Computed values

[GGA-PBEsol] pyrochlore Os2Lu2O7: electronic DOS in a window of about ±0.4 eV centered on the Fermi energy = 0.624 states/eV per atom, electron spin polarization in an energy window around EF = -13.64 %, largest single-site spin moment (m_max) = 0.330 μB
[TASK] tetragonal AgRbC2 in P42/mmc, no. 131: calculated lowest direct band-gap energy E_dir = 3.439 eV
[MACE-MPA-0 (machine-learned potential)] CoNiGeSi in Pm (remark: without LO-TO splitting): highest Γ-point phonon frequency = 361 cm^-1
[PET-OMat-S (machine-learned potential)] cubic CrSrF6 in Fm-3m, no. 225: lowest zone-centre optic mode frequency (negative when imaginary) = -32.04 cm^-1
[MACE-MPA-0 (machine-learned potential)] tetragonal PtCo6Rh in P4/mmm, no. 123, biaxial ε∥ = -1.5%, (100) plane: cell volume per atom = 12 Å³ per atom
[r²SCAN] tetragonal GaAu4Ca2Ge3 in P-4m2, no. 115, at a pressure of 2 GPa: cell volume per atom = 20 Å³ per atom
[r²SCAN] tetragonal LaBaS2H in P4/nmm, no. 129: calculated density = 4.373 g/cc, mean distance to the closest neighbouring atom = 2.696 Å, cell length a = 4.232 Å, mean bond length between the H site and its 4 nearest neighbours = 2.638 Å
[LC-ωPBE] cubic MoSnCu6S8 in F-43m, no. 216: calculated energy band gap = 6.5 eV
[MS1] tetragonal SnAlTa4 in I422, no. 97: electronic DOS in a window of about ±0.2 eV centered on the Fermi energy = 0.707 states/eV per atom
[r²SCAN] orthorhombic Sn3FeMn2 in Cmmm, no. 65: total magnetic moment per atom = 1.4 Bohr magnetons per atom
[HSE] monoclinic Ge6SSe4Te in Cm, no. 8, at a pressure of 3 GPa: calculated lowest direct band-gap energy E_dir = 0.468 eV
[OFR2] tetragonal Fe2YBaO5 in P4/mmm, no. 123 (remark: not the ground state): total magnetic moment per atom = 0.9 Bohr magnetons per atom
[BEEF-vdW] monoclinic IrZrSr2O6 in C2/m, no. 12 (remark: doubtful: it includes the strain energy of another functional's geometry): formation energy from the elements = -2.5 eV per atom
[PET-MAD-S 1.6 (machine-learned potential)] orthorhombic PbPt6Ta in Amm2, no. 38, biaxial ε∥ = +1%, (100) plane: strain energy = 2.313 meV/atom, average of the two in-plane principal stresses (tension taken as positive) = 2.212 GPa
[WC] cubic LaAgCs2Cl6 in Fm-3m, no. 225: cell volume per atom = 32 Å³ per atom
[DFT-LDA] hexagonal InZn2Ni in P63/mmc, no. 194: calculated energy band gap = 0.0 eV
[rVV10] C6H7NO3 in P21/m, at 3 GPa (remark: doubtful): hole effective mass (harmonic mean over directions) = 2.063 m0
[r²SCAN] Hf4Ti2SiGe3 in Amm2, -2.4% uniaxial strain along [100]: maximum first-shell bond length around germanium = 2.813 Å, mean transverse normal strain = 0.690 %
[r²SCAN] orthorhombic CuAgIr4 in Amm2, no. 38, +2.4% uniaxial deformation along [010]: maximum first-shell bond length around silver = 2.811 Å, mean transverse normal strain = -0.641 %
[r²SCAN] orthorhombic Al5AsSe4 in Immm, no. 71: electronic DOS in a window of about ±0.2 eV centered on the Fermi energy = 0.305 states/eV per atom
[MACE-MPA-0 (machine-learned potential)] cubic WV in Pm-3m, no. 221: B0 = 292 GPa
[GGA-PBEsol] orthorhombic NaS in Cmce, no. 64, strained +2.25% in shear between [100] and [010] (remark: doubtful: it relaxed to a cell whose proportions differ from the given one's by over 8%): electron band mass = 0.56 m0
[r²SCAN] monoclinic SrBaNH in Cm, no. 8: cell length a = 6.646 Å, lattice parameter b = 11.42 Å, unit-cell parameter c = 6.721 Å, calculated density = 4.686 g/cc, mean distance to the closest neighbouring atom = 2.641 Å, angle β between the conventional lattice vectors a and c = 90.83 degrees
[r²SCAN] orthorhombic NiPd in Cmcm, no. 63, magnetic moments reversed on every other (001) plane: calculated density = 10.41 g/cc, mean distance to the closest neighbouring atom = 2.496 Å
[MVS] Pd3Au4 in Immm: electronic DOS in a window of about ±0.2 eV centered on the Fermi energy = 0.346 states/eV per atom
[r²SCAN] C10H10AuN2Te8 in P-1: calculated energy band gap = 0.0 eV
[HSE] tetragonal AgAuY in I4mm, no. 107: electronic DOS in a window of about ±0.2 eV centered on the Fermi energy = 0.301 states/eV per atom, avg. Fermi velocity vF = 7.378 10⁵ m/s
[MS2] tetragonal MnBaSb in P4/nmm, no. 129 (remark: not the ground state): total magnetic moment per atom = 1.3 Bohr magnetons per atom
[r²SCAN] Nb6Cu7 in R-3m: electronic DOS in a window of about ±0.4 eV centered on the Fermi energy = 0.964 states/eV per atom
[HSE] monoclinic PtV5 in C2/m, no. 12: B0 = 237 GPa
[GGA-PBEsol] orthorhombic Pb2Rh in Fddd, no. 70: cell volume per atom = 22 Å³ per atom [observed: Pb2Rh (I4/mcm): volume = 21.64 Å³/atom (diffraction)]
[GGA-PBEsol] SrO2 in Pnma: cell volume per atom = 17 Å³ per atom [observed: SrO2 (I4/mmm): volume = 13.76 Å³/atom (diffraction)]